| Formula | Symmetry | Case | measured | Functional | Calculated electronic band gap [eV] |
|---|---|---|---|---|---|
| LaMoN3 | P21/m | - | - | DFT-HSE06 | 2.37 |
| triclinic In2CoFeTi4 | P-1, triclinic | - | - | DFT-HSE06 | 0.00 |
| tetragonal Ga3ZnCa | I-4m2, tetragonal | - | - | TM | 0.00 |
| monoclinic Cu2USr2S5 | C2/m, monoclinic | - | - | DFT-HSE06 | 1.51 |
| NbTaSi | - | (110) film, approximately 9 Å in thickness, {112}-oriented in the parent tetragonal frame, hafnium in place of the outermost tantalum | - | DFT-PBEsol | 0.00 |
| SnInZn2Ba | - | (100) film, thickness ≈ 9 Å, indices referred to the ordered cell, Ag substituted for the outermost In | - | DFT-r2SCAN | 0.00 |
| orthorhombic TiCaO3 | - | - | band gap = 3.5 eV (orthorhombic perovskite) | DFT-r2SCAN | 2.84 |
| Nb2Pt | I4/mcm | (101) surface, 6.0 Å film | bulk Nb2Pt (P42/mnm): band gap = 0 eV (a metal, no gap) | DFT-r2SCAN | 0.00 |
| monoclinic SnWNbS6 | Cm, monoclinic | - | - | HSE06+D3(BJ) | 0.00 |
| tetragonal Sn2AgLa2 | P4/mbm, tetragonal | - | - | DFT-r2SCAN | 0.00 |
| hexagonal Ru5Mo3 | P-6m2, hexagonal | - | - | DFT-HSE06 | 0.00 |
| tetragonal TiZrO4 | P-421m, tetragonal | (100)-oriented surface, slab thickness = 7.1 Å | bulk TiZrO4 (alloy, Pbcn): band gap = 3.65 eV (diffuse reflectance at room temperature) | LDA+U | 2.90 |
| tetragonal SnZnAg2S4 | I-42m, tetragonal | - | - | DFT-HSE06 | 1.44 |
| tetragonal Ni3Fe2Mn | P4/mmm, tetragonal | (101)-oriented surface, slab thickness = 9.5 Å | - | DFT (LDA) | 0.00 |
| Zr5TiIr2 | P-4m2 | - | - | DFT-HSE06 | 0.00 |
| orthorhombic TaCa3N3 | Cmcm, orthorhombic | - | - | N12 | 0.68 |
| monoclinic Zr2TiHfS8 | C2, monoclinic | - | - | r2SCAN+D3(BJ) | 0.82 |
| Cr2Pd3Pt3 | Fmmm | - | - | DFT-HSE06 | 0.00 |
| orthorhombic PtSr2H6 | Cmce, orthorhombic | (110)-oriented surface, slab thickness = 5.1 Å | - | optB88-vdW | 2.61 |
| HgZn2SSe2 | Cm | - | - | HISS | 1.80 |
| tetragonal Al2AgTi | P4mm, tetragonal | - | - | DFT-HSE06 | 0.00 |
| monoclinic Ag4Au3Mg2 | C2/m, monoclinic | - | - | DFT-r2SCAN | 0.00 |
| trigonal Pt2YSrP2 | P-3m1, trigonal | (11-20)-oriented surface, slab thickness = 4.1 Å | - | DFT-HSE06 | 0.00 |
| orthorhombic NiRuSi | Pnma, orthorhombic | (100)-oriented surface, slab thickness = 8.2 Å | - | DFT (LDA) | 0.00 |